Simulation summary

Task: estimate the DFT-PBEsol result for PbAs₂O₆ (space group P3̄1m, No. 162).
Answer: formation energy -1.23 eV/atom

Task: estimate the SevenNet-0 (machine-learned potential) result for Li7TiO6 (space group R3).
Answer: bulk modulus 76 GPa

Q: What does r²SCAN+rVV10 give for BiCuBr₂I₂ (space group P2/m, No. 10) (under an applied pressure of 3 GPa)?
A: The mean electron effective mass is 0.40 m_e.

Task: estimate the DFT-HSE06 result for TiSi₂O₆ (space group C2, No. 5).
Answer: calculated band gap 6.03 eV

Task: estimate the PET-MAD-S 1.6 (machine-learned potential) result for Sc₂YN₃ (space group P4/mmm, No. 123).
Answer: bulk modulus 168 GPa

Q: What does EAM (force field) give for Ni (space group I4/mmm, No. 139)?
A: The volume is 10.9 Å³/atom.
Experiment gives Ni (Fm-3m) a volume of 10.94 Å³/atom (diffraction).

Q: What does DFT-PBEsol give for NaO₃Cl (space group P2₁/m, No. 11)?
A: The elastic Debye temperature is 228.7 K.
Experimentally, NaO3Cl (P213) has a Debye temperature of 234 K.

Task: estimate the DFT-PBE result for Al₅P₄Sb (space group Imm2, No. 44).
Answer: formation energy -0.50 eV/atom

Q: What does DFT (LDA) give for SrPd2BiP (space group I4mm)?
A: The density of states within about 0.2 eV of the Fermi level is 0.449 states/eV per atom.

Task: estimate the MACE-MPA-0 (machine-learned potential) result for V₂GdNdO₆ (space group P4/mmm, No. 123) (remark: without LO-TO splitting).
Answer: highest zone-center phonon frequency 654 cm-1

Task: estimate the DFT-PBEsol result for InSc2AlO6 (space group R3) (+1.5% biaxial strain in the (0001) plane, other dimensions held).
Answer: hole mass (harmonic mean over directions) 1.180 m_e and mean in-plane stress, positive in tension 6.809 GPa

Q: What does DFT (LDA) give for TaW7 (space group P2/m)?
A: The calculated band gap is 0.00 eV.